When F4 Pb1 (I4/mmm) is measured, the volume is 14.48 Å³/atom (diffraction). r²SCAN+rVV10 predicts that F4 Pb1 (space group I41/amd, tetragonal) has a mean atomic volume of 12.9 Å3/atom.